Computed values

Crystal	Space group	Case	experimental value	Method	Remark	Result
K$_{13}$Mg(PO$_{4}$)Te$_{6}$	R$\bar{3}$m	-	-	r2SCAN	-	formation energy from the elements -1.64 eV per atom
InAlO3	P63/mmc	-	-	PBE	-	cell volume per atom 11.2 Å^3/atom
K$_{3}$VMo$_{3}$O$_{13}$·2H$_{2}$O	C2/m	-	-	HSE06	-	calculated E$_{g}$ (direct) 4.46 eV
PdAuSn$_{2}$	P$\bar{3}$m1	-	-	r2SCAN	-	formation energy from the elements -0.33 eV per atom
MoSe$_{2}$:Nb ([Nb] = 10^20.7 cm⁻³, growth temperature 700 °C, anion share 0.6)	-	-	-	VASP (PBEsol with hybrid band edges)	-	log10 of the hole concentration in cm⁻³ 20.70; acceptor ionisation energy 0.147 eV; dopant supersaturation 0.196 eV
4H-germanium	P6$_{3}$/mmc	-	-	HSE06	-	calculated E$_{g}$ (direct) 0.61 eV
Cs$_{2}$Nb$_{2}$B$_{2}$O$_{9}$	Cm	-	-	r2SCAN	-	crystal density 4.23 g/cm³; decomposition energy ΔE$_{d}$ (compound minus competing phases) 26 meV/atom; cohesive energy per atom 6.17 eV per atom
HfN on 2.4 nm HfO2 and 0.5 nm SiO2, oxygen plane with 3 C	-	-	-	PBEsol rigid separation	-	work of separation per unit area 9.15 J/m^2
Na$_{3}$AlBr$_{6}$	C2	-	-	HSE06	-	calculated E$_{g}$ (direct) 4.90 eV
bismuth tellurium chloride	P6$_{3}$mc	-	formation enthalpy -165 kJ/mol (give or take 0.023, at 298 K, from vapour pressures)	r2SCAN+rVV10	-	formation energy from the elements -0.72 eV per atom
Ir$_{2}$Pt$_{3}$Ga	C2/m	-	-	r2SCAN	-	cell volume per atom 14.8 Å^3/atom
Ni5CuGe2	P4/mmm	(112) surface	-	RPBE	-	H adsorption energy (RPBE) -0.70 eV; CH$_{3}$ adsorption energy (RPBE) 0.60 eV; ΔE(*H) − ΔE(*CH$_{3}$) (GGA-RPBE) -1.29 eV
Zn$_{2}$Al$_{2}$S$_{5}$	C2	-	-	r2SCAN+rVV10	-	crystal density 3.13 g/cm³; decomposition energy ΔE$_{d}$ (compound minus competing phases) 39 meV/atom; cohesive energy per atom 4.04 eV per atom
La$_{2}$Rh$_{2}$Br	P6$_{3}$/mmc	-	-	r2SCAN+rVV10	-	crystal density 7.05 g/cm³; decomposition energy ΔE$_{d}$ (compound minus competing phases) 56 meV/atom; cohesive energy per atom 5.44 eV per atom; DOS(E$_{F}$) 0.59 per eV per atom
H3CO–Si(NH)(O)–O–Si–H dimers at −1% strain	-	-	-	PBE	-	destabilisation due to strain and steric congestion 1.09 eV per dimer; ionization potential (IP) 3.66 eV
TlAl$_{2}$AsS$_{2}$	P$\bar{4}$m2	(001) face	-	r2SCAN+rVV10	-	depth of the valence band maximum below the vacuum level in semilocal DFT 4.02 eV; electron affinity χ from a semilocal functional 2.53 eV
Td-niobium iridium tetratelluride	Pmn2$_{1}$	-	-	r2SCAN+rVV10	-	cell volume per atom 26.6 Å^3/atom
1T-GeS2	P-3m1	-	GeS2 (amorphous): optical gap 3.2 eV (298 K, approximate)	r2SCAN+rVV10	-	calculated E$_{gap}$ 0.93 eV
ZrIrSb	F$\bar{4}$3m	-	smallest direct gap 1.9 eV (powder, diffuse reflectance)	HSE06	-	calculated E$_{g}$ (direct) 2.54 eV
WS$_{2}$:Nb (5% MoS$_{2}$, [Nb] = 10^20.25 cm⁻³, growth temperature 900 °C, anion share 0.7)	-	-	-	HSE06 defect energies with mass action	in holes, at the solubility limit	log₁₀ of the upper limit on doping in cm⁻³ 20.42
CuKrBr	P4/nmm	(001) face	-	r2SCAN+D4	-	surface formation energy 0.05 J/m^2
NaYSi$_{2}$N$_{4}$	I$\bar{4}$	-	-	PBEsol ΔSCF, scaled to measurement	-	E$_{abs}$(Ce³⁺, lowest 4f→5d) 3.01 eV; 5d-to-4f radiative transition energy of trivalent cerium 2.87 eV
CuGeI3	P3m1	-	-	r2SCAN+rVV10	-	formation energy from the elements -0.23 eV per atom
CaRh	Pm$\bar{3}$m	(111) face	-	r2SCAN+rVV10	-	surface formation energy 1.06 J/m^2
Rb$_{2}$PdAs$_{2}$	Cmcm	H$_\text{i}$ center	-	the study of a defect (r2SCAN+rVV10, against HSE06's band edges)	-	ΔE$_{f}$ of the defect at midgap under optimal growth conditions for its formation 1.40 eV
disodium hexachlorostannate	P312	-	-	r2SCAN	-	formation energy from the elements -1.58 eV per atom
Zn$_{4}$P$_{6}$N$_{12}$S	I$\bar{4}$3m	(321) face	-	r2SCAN	may be polar	surface formation energy 2.15 J/m^2
CaTaAs$_{2}$F$_{13}$	P1	-	-	r2SCAN	-	crystal density 3.65 g/cm³; decomposition energy ΔE$_{d}$ (compound minus competing phases) 60 meV/atom; cohesive energy per atom 4.62 eV per atom
Rb$_{2}$ThB$_{6}$O$_{12}$	R$\bar{3}$	-	-	r2SCAN+rVV10	-	formation energy from the elements -2.81 eV per atom
Zr6Ir7Ga16	Fm-3m	-	-	r2SCAN	-	net magnetic moment μ 0.00 μ_B/atom
Pd on Pd(100) at +2% strain, at 400 K and 0.5 ML/s	-	-	-	VASP (PBE)	-	terrace migration energy E$_{m}$ 0.761 eV; step-descent barrier 0.899 eV; log10 of the island density in cm⁻² 13.03; proportion of seed left uncovered after 1 monolayers 29.1 %; proportion of atoms entering the seed by place exchange 0.0 %
intermetallic SmPd2Au3	Imm2	-	-	LDA	-	cell volume per atom 17.7 Å^3/atom